Calculated properties

- In2Al4As3PSb2 [C2]: DFT-r2SCAN (remark: doubtful) m_h* (harmonic average over directions) 0.196 mₑ
- ZnCdSi2P3As [P1]: r²SCAN+D4 m_h* (harmonic average over directions) 0.296 mₑ
- Na₂KN₉ [C2/m, monoclinic]: DFT-HSE06 m_h* (harmonic average over directions) 2.196 mₑ
- CsRbI₂S₆ [Pm, monoclinic]: TASK (remark: doubtful) m_h* (harmonic average over directions) 1.656 mₑ
- HgCd₃SSe₃ [Pm, monoclinic]: HISS m_h* (harmonic average over directions) 0.311 mₑ, alloy formation enthalpy from the Pm parent compounds Cd₄SSe₃ and Hg₄SSe₃ 5.888 meV/atom
- PbAt₂ [P6₃mc, hexagonal]: rVV10 m_h* (harmonic average over directions) 0.376 mₑ, isotropic shear modulus μ (Hill approximation) 7.28 GPa, polycrystalline Young's modulus (Hill) 19.21 GPa, C11 26.32 GPa, C12 13.19 GPa, C13 13.51 GPa
- TlRb₄F₅ [I4, tetragonal]: DFT-PBEsol m_h* (harmonic average over directions) 1.561 mₑ, isotropic shear modulus μ (Hill approximation) 13.54 GPa, polycrystalline Young's modulus (Hill) 35.10 GPa, C11 54.61 GPa, C12 18.69 GPa
- KAuF6 [R-3]: BEEF-vdW m_h* (harmonic average over directions) 4.322 mₑ, isotropic shear modulus μ (Hill approximation) 9.58 GPa, polycrystalline Young's modulus (Hill) 24.78 GPa, C11 35.40 GPa, C12 13.94 GPa
- Mg₂NaKAs₂ [P4mm, tetragonal]: DFT-PBEsol (remark: doubtful) m_h* (harmonic average over directions) 0.296 mₑ
- AgScS₂ [C2, monoclinic]: vdW-DF3-opt1 m_h* (harmonic average over directions) 0.607 mₑ
- SnPb₄S₃Se₂ [I4mm, tetragonal]: TASK m_h* (harmonic average over directions) 0.188 mₑ
- SiGe₃Te₄I₄ [P1, triclinic]: r²SCAN+D3(BJ) m_h* (harmonic average over directions) 0.241 mₑ, maximum zone-centre vibrational frequency of the computational cell 404.9 cm-1, alloy formation enthalpy from the C2/m parent compounds SiTeI and GeTeI 0.763 meV/atom
- Ag2HgSiTe4 [I-42m]: DFT-r2SCAN (remark: doubtful: the gap is so narrow that the bands may be inverted) m_h* (harmonic average over directions) 0.094 mₑ
- PbB2Se3S [C2]: SCAN m_h* (harmonic average over directions) 0.485 mₑ
- Ca2LaRuO6 [P-1]: DFT-r2SCAN (remark: not the ground state) m_h* (harmonic average over directions) 3.096 mₑ, maximum site-projected spin moment 1.820 μ_B
- CdMgSi₂As₄ [I-4, tetragonal]: mTASK m_h* (harmonic average over directions) 0.300 mₑ
- Zn₄MgTe₅ [I-4, tetragonal]: DFT-r2SCAN m_h* (harmonic average over directions) 0.268 mₑ
- Zn2HfSiO6 [R3]: DFT-r2SCAN m_h* (harmonic average over directions) 2.996 mₑ
- MnCd₂Cl₆ [P-31m, trigonal]: r²SCAN+rVV10 (remark: doubtful) m_h* (harmonic average over directions) 1.802 mₑ
- Sc2SiO5 [Cmc21]: DFT-PBEsol m_h* (harmonic average over directions) 1.862 mₑ, isotropic shear modulus μ (Hill approximation) 73.72 GPa, polycrystalline Young's modulus (Hill) 187.6 GPa, Poisson's ratio (Voigt–Reuss–Hill average) 0.273, longitudinal wave velocity of the polycrystalline aggregate 8.078 km s⁻¹
- SrCO3 [R3m]: PBEsol+D3(BJ) m_h* (harmonic average over directions) 1.661 mₑ, isotropic shear modulus μ (Hill approximation) 33.60 GPa, polycrystalline Young's modulus (Hill) 84.85 GPa, C11 181.0 GPa, C12 56.80 GPa [experiment: SrCO3 (Pnma): shear modulus 31 GPa (Brillouin scattering)]
- MgCa₃PSbI₂ [Pm, monoclinic]: DFT-r2SCAN m_h* (harmonic average over directions) 0.549 mₑ
- HfZnS₃ [R-3c, rhombohedral]: r²SCAN+D3(BJ)-ATM m_h* (harmonic average over directions) 0.412 mₑ, maximum zone-centre vibrational frequency of the computational cell 400.2 cm-1
- Sn2GeSiO8 [C2/m]: DFT-PBEsol m_h* (harmonic average over directions) 1.364 mₑ, isotropic shear modulus μ (Hill approximation) 116.3 GPa, polycrystalline Young's modulus (Hill) 297.7 GPa, Poisson's ratio (Voigt–Reuss–Hill average) 0.279, longitudinal wave velocity of the polycrystalline aggregate 7.805 km s⁻¹
- Li2ZnGeTe4 [I-42m]: PBEsol+D3(BJ) (remark: doubtful) m_h* (harmonic average over directions) 0.278 mₑ
- Zn₂MgSeTeS [Cm, monoclinic]: OFR2 (remark: doubtful) m_h* (harmonic average over directions) 0.367 mₑ
- Ag2HgBr2I2 [P1]: PBEsol+D3(BJ) m_h* (harmonic average over directions) 0.570 mₑ
- Zn₃CdSiO₆ [R3m, rhombohedral]: vdW-DF2 (remark: doubtful: the gap is so narrow that the bands may be inverted) m_h* (harmonic average over directions) 4.287 mₑ
- ZnCd₂MgSe₄ [R3m, rhombohedral]: AM05+U m_h* (harmonic average over directions) 0.281 mₑ
- MgLiKTe₂ [P3m1, trigonal]: vdW-DF3-opt2 m_h* (harmonic average over directions) 0.635 mₑ, isotropic shear modulus μ (Hill approximation) 14.62 GPa, polycrystalline Young's modulus (Hill) 36.53 GPa, C11 47.33 GPa, C12 17.52 GPa
- ScAl5N6 [P3m1]: TM m_h* (harmonic average over directions) 1.392 mₑ
- Mg₂SeTe [R-3m, rhombohedral]: DFT-r2SCAN m_h* (harmonic average over directions) 0.348 mₑ